1T-Se2Sn (+2.25% shear strain between [11-20] and [0001]) was studied in rVV10 (remark: doubtful: it relaxed to a cell whose proportions differ from the given one's by over 8%; without LO-TO splitting), where its ω_max(Γ) equals 221 1/cm.
the sodium zirconium oxide Na2ZrO3 (Cmmm, orthorhombic) was studied in LDA (remark: without LO-TO splitting), where its ω_max(Γ) equals 595 1/cm.
Within HSE06, Bi2SbSc3 (P-3m1, trigonal) (remark: without LO-TO splitting) is found to have an ω_max(Γ) of 236 1/cm.
the Ti-Ta-Mo compound TiTa2Mo5 (I4/mmm, tetragonal) was studied in PBEsol (remark: without LO-TO splitting), where its ω_max(Γ) equals 282 1/cm.
Within rVV10, C4O6 (P21/c, monoclinic) (remark: without LO-TO splitting) is found to have an ω_max(Γ) of 1842 1/cm.
Within PET-OMAD-S (machine-learned potential), the magnesium copper zinc selenide MgCuZn2Se4 (I-42m, tetragonal) (on the lattice of MgAgZn2Se4) (remark: without LO-TO splitting) is found to have an ω_max(Γ) of 246 1/cm.
the tantalum arsenide TaAs2 (P4/nmm, tetragonal) was studied in PBEsol (remark: without LO-TO splitting), where its ω_max(Γ) equals 255 1/cm. When TaAs2 (C2/m) is measured, the highest zone-centre phonon is 286 cm⁻¹ (by Raman scattering, on a single crystal).
the rubidium gold fluoride Rb2AuF (R-3m, rhombohedral) was studied in SevenNet-0+D3(BJ) (machine-learned potential) (remark: without LO-TO splitting), where its ω_max(Γ) equals 149 1/cm.